- Lu2InGaO6 (P-3m1): DFT-PBE (remark: doubtful) calculated lowest direct bandgap 1.479 eV
- ordered Ga0.75Al0.25As (R3m): DFT-HSE06 calculated lowest direct bandgap 1.590 eV; vs experiment: Ga0.75Al0.25As (alloy, F-43m): band gap 1.81 eV (film, 300 K, direct, reflectivity)
- BaSrTiHfO6 (I-4), (110) biaxial strain, ε = -1%: DFT-HSE06 calculated lowest direct bandgap 4.145 eV
- zinc-blende CuCl (F-43m): B3LYP calculated lowest direct bandgap 2.346 eV; vs experiment: band gap 3.4 eV (4 K)
- germanium monoxide (Pmn21): DFT (LDA) calculated lowest direct bandgap 1.712 eV
- In3GaAlP5 (Imm2), +3.6% shear strain between [100] and [010]: LAK calculated lowest direct bandgap 1.975 eV
- MgZn5O6 (R3), +3% (10-10) biaxial strain, out-of-plane dimension fixed: PBEsol+D3(BJ) calculated lowest direct bandgap 1.043 eV
- BiSbTe3 (Pmc21), (001) biaxial strain, ε = -0.8%: HSE06@PBE calculated lowest direct bandgap 0.723 eV
- t-hafnium oxide: GW (G0W0 from PBE) calculated lowest direct bandgap 6.135 eV; vs experiment: HfO2 (monoclinic, P21/c): smallest direct gap 5.61 eV (powder, 300 K, diffuse reflectance)
- ordered Ga1.5Al0.5O3 (Cm), [001] axis strained by +2%, remaining dimensions unchanged: HSE06@PBE calculated lowest direct bandgap 4.382 eV; vs experiment: Ga1.5Al0.5O3 (alloy, monoclinic beta, C2/m): band gap 5.15 eV (film, XPS energy loss onset)
- CdTeMoO6 (P-421m), (001) biaxial strain, ε = +2.4%: HSE06@PBE calculated lowest direct bandgap 4.678 eV; vs experiment: unstrained CdTeMoO6 (tetragonal, P-421m): band gap 3.59 eV
- 2H-tungsten ditelluride (P63/mmc), (0001) biaxial strain, ε = +1.5%: GLLB-SC calculated lowest direct bandgap 1.169 eV
- LaScSb2O6 (R3m): DFT-HSE06 calculated lowest direct bandgap 4.699 eV
- tetragonal zirconia, +1.5% (110) biaxial strain, out-of-plane dimension fixed: HSE06@PBE calculated lowest direct bandgap 6.073 eV; vs experiment: ZrO2 (tetragonal, P42/nmc): smallest direct gap 5.87 eV (film, nanostructure, 5 nm layers in Al2O3 nanolaminate, Al2O3 absorption subtracted, optical transmission and reflection)
- CdZnSeTe (Pm), +2% (001) biaxial strain, out-of-plane dimension fixed: DFT-PBE calculated lowest direct bandgap 0.478 eV
- lead metasilicate (R32): DFT-PBE calculated lowest direct bandgap 0.869 eV
- Al2PAs (Pmn21), -0.8% biaxial strain in the (001) plane: DFT-HSE06 calculated lowest direct bandgap 2.429 eV
- InGaAl2O6 (Cm), (010) biaxial strain, ε = -2%: PBE+D4 calculated lowest direct bandgap 3.210 eV
- CaCdGeP2 (P63mc), +2% uniaxial strain along [11-20]: DFT-HSE06 calculated lowest direct bandgap 0.379 eV
- YLuSi2O7 (C2/m): HSE06@PBE calculated lowest direct bandgap 6.635 eV
- Ti2N2FBr, sheet, +1.5% in-plane biaxial strain: RPBE calculated lowest direct bandgap 0.599 eV
- InAlAsSb (Pmm2), +2.4% uniaxial deformation along [001]: SCAN calculated lowest direct bandgap 0.315 eV
- rock-salt potassium bromide: GW (G0W0 from LDA) calculated lowest direct bandgap 6.943 eV; vs experiment: band gap 7.4 eV (rock salt, mostly low-temperature values)
- HgCdSeTe (Pmm2), (010) biaxial strain, ε = -3%: DFT-HSE06 calculated lowest direct bandgap 0.493 eV